First-principles data

We ran r2SCAN on cubic Mg$_4$HfN$_4$ (#215) and found that its cell volume per atom is 13 Å3/atom.

When orthorhombic LiVWS$_4$ (#51) (gap: G0W0, wavelength: 589, thickness: 30) is calculated with r2SCAN+rVV10 with independent particles and G0W0's gap, the difference in optical absorption threshold between polarizations is 0.68 eV, the optical absorption coefficient α at 589 nm is 16.17 per μm, the theoretical maximum solar cell efficiency for a film 30 nm thick is 13.3 % and the ion-clamped dielectric constant within the independent-particle approximation (IPA) is 11.83.

We ran r2SCAN+U on the (0001) facet of rhombohedral BaCa$_2$WO$_6$ (#146) (remark: may be polar) and found that its surface energy σ is 1.1 J m⁻².

When zinc-blende beryllium polonide (temperature: 300) is calculated with r2SCAN, the c-axis phonon thermal conductivity κ$_{ph}$ at T = 300 K (Boltzmann transport equation, r²SCAN meta-GGA) is 49.21 W/(m K).

We ran r2SCAN on tetragonal zirconium silicate (#141) and found that its enthalpy of formation is -3.4 eV/atom. As measured, it has a formation enthalpy of -2033.4 kJ/mol (zircon, 298 K).

When WC-type tantalum nitride is calculated with r2SCAN, the bulk modulus K is 361 GPa. In the lab, it shows a bulk modulus of 351 GPa (powder, in situ high-pressure X-ray diffraction).

When ε-gallium selenide is calculated with Boltzmann equation in r2SCAN+rVV10, the relative coherence contribution to the lattice thermal conductivity at 300 K (BTE, r2SCAN) is 0.24 %, the r2SCAN Boltzmann-transport lattice thermal conductivity anisotropy (highest/lowest direction) at 300 K is 15.22, the vdW-corrected r2SCAN phonon thermal conductivity κ$_{ph}$ in the direction of poorest heat conduction at 300 K is 1.69 W/(m K), the mean relative phonon linewidth at 300 K (dispersion-corrected r2SCAN) is 0.7 % and the directionally averaged lattice thermal conductivity κ$_L$ at 300 K from the r2SCAN phonon BTE is 17.69 W/(m K). In the lab, GaSe (P-6m2) shows a thermal conductivity of 2 W/(m K) (single crystal, along c, 300 K, read from curves of Guseinov & Rasulov 1966).

When monoclinic LiCuB$_3$N$_3$I$_2$ (#4) (spin polarization neglected) is calculated with r2SCAN+rVV10, the enthalpy of formation is -1.1 eV/atom.